PBE+U predicts that ScAgMnO4 (scandium silver manganese oxide) in Pmc2_1 has a volume of 11.4 Å³ per atom.

PBE+D3(BJ)+SOC predicts that cubic SrF2 in Fm-3m (+2% biaxial strain in the (110) plane) has a volume of 16.6 Å³ per atom. Measurements on unstrained SrF2 (Fm-3m) find a volume of 16.26 Å³/atom (diffraction).